Simulation summary

At the HSE06 hybrid DFT level, ordered Ag<sub>2</sub>Te<sub>0.5</sub>Se<sub>2.5</sub> in I4/m shows a computed band gap of 0.00 eV.
According to rMS-RPBEl, aluminum monoxycarbide (Al<sub>2</sub>CO) in I-42d has a reciprocal of the direction-averaged inverse hole effective mass of 1.289 m_0.
At the SevenNet-l3i5 (machine-learned potential) level, Ta<sub>4</sub>Cu<sub>3</sub> in P6/mmm shows a ΔH<sub>f</sub> of 0.06 eV per atom.
At the DFT-LDA level, Bi<sub>3</sub>AsS<sub>6</sub> in R3m shows a mean atomic volume of 23.0 A^3/atom.
At the DFT (PBEsol) level, Ti<sub>3</sub>Te in Cmcm shows a bulk modulus B of 122 GPa.
At the HSE06 hybrid DFT level, Ag2Au in I4/mmm (+2% biaxial strain in the (001) plane) shows a mean atomic volume of 17.8 A^3/atom.
According to DFT (PBEsol), ZnCu<sub>6</sub>Si in P-6m2 has a computed band gap of 0.00 eV.
At the MACE-MPA-0 (machine-learned potential) level, Cd<sub>2</sub>HgSe<sub>3</sub> in Cc (+0.75% biaxial strain in the (001) plane) shows a minimum optical phonon frequency ω<sub>min</sub> at the Γ point (imaginary modes negative) of 25.97 1/cm.
At the r2SCAN meta-GGA level, MgCdZn3S5 in R3m shows an average electron effective mass of 0.21 m_0.
According to r2SCAN+rVV10, Nb<sub>5</sub>Ni in Cmmm (at 20 GPa) has a mean atomic volume of 15.2 A^3/atom. In the lab, Nb5Ni (Fd-3m) at ambient pressure shows a volume of 16.44 Å³/atom (diffraction).
At the r2SCAN meta-GGA level, Hg2Zn3SSe4 in R3m shows a crystallographic density D<sub>x</sub> of 6.375 g/cm3, a mean nearest-neighbour distance of 2.457 Å, a unit-cell parameter a of 4.103 Å, a unit-cell parameter c of 50.67 Å and an avg. NN distance at the Hg site (4 neighbors) of 2.605 Å.
At the DFT (PBEsol) level, Mg2SiTe4 in I-42m shows an average electron effective mass of 0.62 m_0.
According to PET-OMAD-S (machine-learned potential), ordered In<sub>2</sub>S<sub>2.5</sub>Te<sub>0.5</sub> in C2/m has a ΔH<sub>f</sub> of -0.39 eV per atom.
At the r2SCAN+D3(BJ) level, ordered HfTe<sub>0.5</sub>Se<sub>0.5</sub>S<sub>4</sub> in P-1 shows an average electron effective mass of 0.22 m_0.
According to r2SCAN meta-GGA, Hf<sub>4</sub>CuGaC<sub>2</sub> in P-6m2 has a crystallographic density D<sub>x</sub> of 11.47 g/cm3, a mean nearest-neighbour distance of 2.414 Å, a unit-cell parameter a of 3.268 Å, a unit-cell parameter c of 13.64 Å and an avg. NN distance at the Hf site (3 neighbors) of 2.278 Å.
According to PET-OMat-S (machine-learned potential), Pb<sub>2</sub>SnSTe<sub>2</sub> in P3m1 (+0.8% biaxial strain in the (0001) plane) has a strain energy per atom of 0.637 meV/atom and an average in-plane normal stress (+ tensile, − compressive) of 0.397 GPa.
According to mBEEF, sodium orthovanadate (Na<sub>3</sub>VO<sub>4</sub>) in P-43m (remark: doubtful) has a reciprocal of the direction-averaged inverse hole effective mass of 7.161 m_0.
According to r2SCAN meta-GGA, Mo<sub>2</sub>WRu<sub>3</sub>Ni<sub>6</sub> in C2/m has a computed band gap of 0.00 eV.
At the r2SCAN meta-GGA level, Cd<sub>2</sub>InBiO<sub>6</sub> in R3 shows a reciprocal of the direction-averaged inverse hole effective mass of 2.108 m_0.
At the PET-OMAD-S (machine-learned potential) level, Zn2AsN3 in Cmc21 shows a Hill shear modulus of 75.91 GPa, a Hill-averaged Young's modulus of 196.4 GPa, an isotropic Poisson ratio (VRH) of 0.294, a polycrystalline longitudinal elastic wave velocity v<sub>l</sub> of 6.627 km/s, a transverse wave speed c<sub>T</sub> in a polycrystalline solid of 3.582 km/s and a Debye characteristic temperature from elastic data of 526.0 K.
At the HISS+SOC level, Au4SnSb in P4/mmm shows a near-Fermi-level density of states (DOS, window half-width ≈ 0.2 eV) of 0.260 states/eV per atom.
At the HSE12 level, Pd<sub>5</sub>Au<sub>2</sub>Cu in I4/mmm shows a mean atomic volume of 15.3 A^3/atom.
At the DFT (PBEsol) level, Ru<sub>5</sub>PdSi<sub>4</sub> in P4/mmm shows a C33 of 433.8 GPa, a C44 of 96.92 GPa, an isotropic Poisson ratio (VRH) of 0.312, a polycrystalline longitudinal elastic wave velocity v<sub>l</sub> of 6.636 km/s, a transverse wave speed c<sub>T</sub> in a polycrystalline solid of 3.467 km/s and a Debye characteristic temperature from elastic data of 495.1 K.
According to SevenNet-0 (machine-learned potential), Nb<sub>2</sub>Mo<sub>3</sub> in I4/mmm has a minimum optical phonon frequency ω<sub>min</sub> at the Γ point (imaginary modes negative) of 95.53 1/cm.
At the r2SCAN meta-GGA level, ordered In<sub>0.5</sub>Ga<sub>0.5</sub>Sb<sub>0.75</sub>As<sub>0.25</sub> in P3m1 shows a near-Fermi-level density of states (DOS, window half-width ≈ 0.2 eV) of 0.060 states/eV per atom.
At the DFT (PBEsol) level, Cu3Si in P4/mmm shows a ΔH<sub>f</sub> of 0.02 eV per atom. In the lab, Cu3Si (phase not stated) shows a formation enthalpy of -13.6 kJ/mol.
At the PET-OMat-S (machine-learned potential) level, CsSbTe2 in R3m shows a bulk modulus B of 22 GPa.
At the r2SCAN meta-GGA level, Cu<sub>5</sub>InTe in P4/mmm shows a resistivity ρ at 300 K of 16.0 μΩ·cm.
At the r2SCAN meta-GGA level, TaRu<sub>5</sub>Si<sub>4</sub> in P4/mmm (at 4 GPa) shows a relative volume variation of -1.386 %.
According to TM, TaRhPt<sub>2</sub> in P4/mmm has a mean atomic volume of 15.1 A^3/atom.
At the r2SCAN meta-GGA level, face-centered cubic palladium (-1.5% biaxial strain in the (111) plane) shows a mean atomic volume of 14.7 A^3/atom. As measured, unstrained Pd (Fm-3m) has a volume of 14.71 Å³/atom (diffraction).
According to rVV10, InGa5Se5S in Cm has a ΔH<sub>f</sub> of -0.57 eV per atom.